Calculated properties

crystal  space group  case  functional  remark  volume [Å³/atom]  experimental value
Hf1 Mg1 Ni4  #216  biaxially strained by -2.4% in the (001) plane  DFT (PBEsol)  -  13  -
Eu3SnZnTe5  R3m  -1.5% biaxial strain in the (0001) plane  DFT (PBEsol)  -  30  -
CrTa4NbB6  P2/m  -  r2SCAN+rVV10  -  12  -
Mg3RuPd2InGe2  Amm2  -  BEEF-vdW  -  18  -
BaSr2MgTe4  P-1  -  DFT (r2SCAN)  -  36  -
ordered Mg0.5Cd0.25Zn0.25Te  #8  -1% uniaxial deformation along [001]  MACE-MPA-0 (machine-learned potential)  -  34  -
InSb  R-3m  -  hybrid DFT (HSE06)  -  28  InSb (F-43m): volume = 34.12 Å³/atom (diffraction)
Al1 Rh1 Ta4  #97  -  hybrid DFT (HSE06)  -  17  -
Hf3ZrC2  Pm  -2% uniaxial strain along [010]  SevenNet-l3i5 (machine-learned potential)  -  17  -
As2 O8 Pb1 Ti1  #12  biaxially strained by +1.5% in the (010) plane  DFT (PBEsol)  -  14  -
Fe5 Ta4 Ti1  #123  -  DFT (PBEsol)  -  14  -
Fe2 Mn1 Ni5 Pt2  #99  -2.4% uniaxial deformation along [001]  DFT (PBEsol)  -  12  -
C20H8Se2  #14  -  HSE06+D3  -  11  -
Co1 Ir3  #12  all spins aligned parallel  vdW-DF2  doubtful  15  -
HP1-silicon disulfide  -  -  r2SCAN+D3(BJ)  -  23  SiS2 (I-42d): volume = 21.34 Å³/atom (diffraction)
Al5 Cu3 Ru1  #119  +1.2% uniaxial deformation along [100]  PET-OMat-S (machine-learned potential)  -  16  -
Au2 Bi1 In1  #123  -2.25% uniaxial deformation along [100]  HSEsol  doubtful: the k-mesh, or the interpolation on it, may be too coarse  24  -
Hf2 Rh1 V3  #166  biaxially strained by -1% in the (0001) plane  r2SCAN+SOC  -  16  -
Ag5 Ti2  #166  -  PET-OMat-S (machine-learned potential)  -  18  -
NaSrHgBi  F-43m  -1.5% biaxial strain in the (001) plane  DFT (PBEsol)  -  29  -
ordered Hf0.75Ti0.25O2  #166  under 8 GPa  DFT (PBEsol)  -  10  -
Mg2Si (magnesium silicide)  #225  +0.8% uniaxial deformation along [111]  optB88-vdW  -  21  unstrained Mg2Si (Fm-3m): volume = 21.34 Å³/atom (diffraction)
Ba1 In6 Sn2  #123  -  r2SCAN+SOC  -  30  -
Au1 Ni2 Te6  #162  -  DFT (r2SCAN)  -  24  -
KTlAu2I4  I222  -1.2% biaxial strain in the (010) plane  DFT (PBEsol)  -  36  -
Ge1 Sb3  #166  -  DFT (r2SCAN)  -  29  -
Mg2 Ni1 Pt9  #123  -  DFT (PBEsol)  -  15  -
NaIF  I4/mmm  -  WC  -  23  -
C2H12F6N6Ti  C2/m  +2.4% biaxial strain in the (001) plane  HSE06+D3  -  10  -
Ru2 Ta1 Ti1  #51  biaxially strained by +0.5% in the (010) plane  DFT (PBEsol)  -  15  -
Au5 Mn1  #65  -  PET-OMat-S (machine-learned potential)  -  17  -
As1 Cl1 Fe2  #160  -  DFT (PBEsol)  -  15  -